{"formula": "Li2GeO3", "sg": "Cmc2_1", "xc": "DFT (r2SCAN)", "electronic permittivity": 2.86, "ionic permittivity": 3.55, "refractive index": 1.69, "birefringence": 0.035, "reflectance below the gap": 0.066, "electronic polarisability [Å³ per formula unit]": 5.79, "measured": "refractive index 1.73 (orthorhombic, at 589 nm, single value)"}
{"formula": "CaMnTi(PO4)3", "sg": "Cc", "xc": "hybrid DFT (HSE06)", "electronic permittivity": 3.19, "refractive index": 1.78, "birefringence": 0.035, "reflectance below the gap": 0.079, "electronic polarisability [Å³ per formula unit]": 23.2}
{"formula": "κ-Al2O3", "xc": "hybrid DFT (HSE06)", "electronic permittivity": 3.00, "refractive index": 1.73, "birefringence": 0.011, "reflectance below the gap": 0.072, "electronic polarisability [Å³ per formula unit]": 4.29, "measured": "Al2O3 (corundum, R-3c): size of the birefringence 0.008 (single crystal, visible); Al2O3 (phase not stated): refractive index 1.761 (at 589 nm); Al2O3 (sapphire, R-3c): electronic permittivity 3.071 (single crystal, extrapolated from visible refractive index, refractive index dispersion)"}
{"formula": "SrHfO3", "sg": "P4/mbm", "xc": "DFT (r2SCAN)", "electronic permittivity": 4.08, "ionic permittivity": 55.4, "refractive index": 2.02, "birefringence": 0.014, "reflectance below the gap": 0.114, "electronic polarisability [Å³ per formula unit]": 8.30}
{"formula": "BaV2SiO8", "sg": "P-3", "xc": "hybrid DFT (HSE06)", "electronic permittivity": 3.44, "refractive index": 1.86, "birefringence": 0.044, "reflectance below the gap": 0.090, "electronic polarisability [Å³ per formula unit]": 17.8}
{"formula": "Li8PbO6", "sg": "R-3", "xc": "DFT (r2SCAN)", "electronic permittivity": 3.40, "ionic permittivity": 8.63, "refractive index": 1.84, "birefringence": 0.043, "reflectance below the gap": 0.088, "electronic polarisability [Å³ per formula unit]": 14.6}
{"formula": "Sr2CaAsN", "sg": "Imma", "xc": "r²SCAN and r²SCAN+rVV10", "remark": "has imaginary modes", "electronic permittivity": 7.46, "refractive index": 2.73, "birefringence": 0.182, "reflectance below the gap": 0.215, "electronic polarisability [Å³ per formula unit]": 19.8, "highest polar longitudinal frequency [cm-1]": 446}
{"formula": "monoclinic CsLiSO4", "xc": "DFT (r2SCAN)", "electronic permittivity": 2.32, "ionic permittivity": 4.19, "refractive index": 1.52, "birefringence": 0.004, "reflectance below the gap": 0.043, "electronic polarisability [Å³ per formula unit]": 8.32}
{"formula": "AgBO2", "sg": "Cc", "xc": "hybrid DFT (HSE06)", "electronic permittivity": 3.06, "refractive index": 1.75, "birefringence": 0.133, "reflectance below the gap": 0.074, "electronic polarisability [Å³ per formula unit]": 5.55}
{"formula": "AgGaGeO4", "sg": "I-4", "xc": "DFT (r2SCAN)", "electronic permittivity": 3.36, "ionic permittivity": 3.97, "refractive index": 1.83, "birefringence": 0.022, "reflectance below the gap": 0.086, "electronic polarisability [Å³ per formula unit]": 10.8}
{"formula": "northupite (Na3Mg(CO3)2Cl)", "xc": "DFT (r2SCAN)", "electronic permittivity": 2.29, "ionic permittivity": 3.34, "refractive index": 1.51, "birefringence": 0.000, "reflectance below the gap": 0.042, "electronic polarisability [Å³ per formula unit]": 12.3, "measured": "refractive index 1.514 (at 589 nm)"}
{"formula": "Cs2RuO4", "sg": "Pnma", "xc": "r²SCAN and HSE06", "electronic permittivity": 2.88, "refractive index": 1.70, "birefringence": 0.020, "reflectance below the gap": 0.067, "electronic polarisability [Å³ per formula unit]": 14.6, "highest polar longitudinal frequency [cm-1]": 847}
{"formula": "Sm3TaO7", "sg": "C222_1", "xc": "hybrid DFT (HSE06)", "electronic permittivity": 4.05, "refractive index": 2.01, "birefringence": 0.036, "reflectance below the gap": 0.113, "electronic polarisability [Å³ per formula unit]": 18.7}
{"formula": "SnF3", "sg": "Fm-3m", "xc": "hybrid DFT (HSE06)", "electronic permittivity": 2.30, "refractive index": 1.52, "birefringence": 0.000, "reflectance below the gap": 0.042, "electronic polarisability [Å³ per formula unit]": 5.94}
{"formula": "TaMnRuSn", "sg": "F-43m", "xc": "hybrid DFT (HSE06)", "electronic permittivity": 19.5, "refractive index": 4.42, "birefringence": 0.000, "reflectance below the gap": 0.398, "electronic polarisability [Å³ per formula unit]": 12.5}
{"formula": "ScTi2O5", "sg": "Cc", "xc": "hybrid DFT (HSE06)", "electronic permittivity": 5.29, "refractive index": 2.30, "birefringence": 0.135, "reflectance below the gap": 0.155, "electronic polarisability [Å³ per formula unit]": 12.7}
{"formula": "CsNbN2", "sg": "Fd-3m", "xc": "hybrid DFT (HSE06)", "electronic permittivity": 6.09, "refractive index": 2.47, "birefringence": 0.000, "reflectance below the gap": 0.179, "electronic polarisability [Å³ per formula unit]": 13.2}
{"formula": "GdTa3O9", "sg": "C2/m", "xc": "r²SCAN and PBEsol", "electronic permittivity": 5.75, "ionic permittivity": 36.7, "refractive index": 2.40, "birefringence": 0.162, "reflectance below the gap": 0.169, "electronic polarisability [Å³ per formula unit]": 22.3}
{"formula": "Er2O2Se", "sg": "P-3m1", "xc": "DFT (r2SCAN)", "electronic permittivity": 5.09, "ionic permittivity": 8.03, "refractive index": 2.26, "birefringence": 0.003, "reflectance below the gap": 0.149, "electronic polarisability [Å³ per formula unit]": 11.4}
{"formula": "C8H20Br2CoO6", "sg": "P-1", "xc": "r²SCAN+rVV10 and HSE06", "electronic permittivity": 2.55, "ionic permittivity": 0.91, "refractive index": 1.60, "birefringence": 0.041, "reflectance below the gap": 0.053, "electronic polarisability [Å³ per formula unit]": 28.0}
{"formula": "Y2VO4(PO4)", "sg": "I-4m2", "xc": "DFT (r2SCAN)", "electronic permittivity": 3.55, "ionic permittivity": 6.47, "refractive index": 1.88, "birefringence": 0.162, "reflectance below the gap": 0.094, "electronic polarisability [Å³ per formula unit]": 16.7}
{"formula": "Cs3Ti2Cl9", "sg": "P6_3/mmc", "xc": "hybrid DFT (HSE06)", "electronic permittivity": 3.05, "refractive index": 1.75, "birefringence": 0.008, "reflectance below the gap": 0.074, "electronic polarisability [Å³ per formula unit]": 39.1}
{"formula": "LiInMo3O8", "sg": "P3m1", "xc": "r²SCAN+U", "electronic permittivity": 6.25, "ionic permittivity": 7.19, "refractive index": 2.50, "birefringence": 0.619, "reflectance below the gap": 0.184, "electronic polarisability [Å³ per formula unit]": 21.8}
{"formula": "CrMoO3", "sg": "R-3", "xc": "hybrid DFT (HSE06)", "electronic permittivity": 6.75, "refractive index": 2.60, "birefringence": 0.127, "reflectance below the gap": 0.197, "electronic polarisability [Å³ per formula unit]": 8.47}
{"formula": "NH4BeF3", "sg": "P2_1/c", "xc": "hybrid DFT (HSE06)", "electronic permittivity": 1.84, "refractive index": 1.36, "birefringence": 0.013, "reflectance below the gap": 0.023, "electronic polarisability [Å³ per formula unit]": 4.14, "measured": "NH4BeF3 (phase not stated): refractive index 1.34 (at 589 nm)"}
{"formula": "Bi(CO3)F", "sg": "P-62m", "xc": "hybrid DFT (HSE06)", "electronic permittivity": 3.97, "refractive index": 1.99, "birefringence": 0.215, "reflectance below the gap": 0.110, "electronic polarisability [Å³ per formula unit]": 8.39}
{"formula": "CoAlCr4S8", "sg": "F-43m", "xc": "hybrid DFT (HSE06)", "electronic permittivity": 9.41, "refractive index": 3.07, "birefringence": 0.000, "reflectance below the gap": 0.258, "electronic polarisability [Å³ per formula unit]": 43.2}
{"formula": "Pb3Ga3SbSi2O14", "sg": "P321", "xc": "hybrid DFT (HSE06)", "electronic permittivity": 3.76, "refractive index": 1.94, "birefringence": 0.014, "reflectance below the gap": 0.102, "electronic polarisability [Å³ per formula unit]": 35.3}
{"formula": "C16H14FeN6S4", "sg": "P-1", "xc": "r²SCAN+rVV10 and HSE06", "electronic permittivity": 3.10, "ionic permittivity": 1.40, "refractive index": 1.76, "birefringence": 0.169, "reflectance below the gap": 0.076, "electronic polarisability [Å³ per formula unit]": 47.4}
{"formula": "Ba2YGaS5", "sg": "P-1", "xc": "r²SCAN and r²SCAN+rVV10", "electronic permittivity": 4.97, "ionic permittivity": 6.90, "refractive index": 2.23, "birefringence": 0.061, "reflectance below the gap": 0.145, "electronic polarisability [Å³ per formula unit]": 31.9}
{"formula": "jacobsite (MnFe2O4)", "xc": "hybrid DFT (HSE06)", "electronic permittivity": 5.33, "refractive index": 2.31, "birefringence": 0.000, "reflectance below the gap": 0.156, "electronic polarisability [Å³ per formula unit]": 10.9, "measured": "refractive index 2.3 (jacobsite, at 589 nm)"}
{"formula": "CuFeSe2", "sg": "P-42m", "xc": "r²SCAN and PBEsol+U", "electronic permittivity": 16.5, "ionic permittivity": 2.23, "refractive index": 4.07, "birefringence": 0.288, "reflectance below the gap": 0.366, "electronic polarisability [Å³ per formula unit]": 16.7}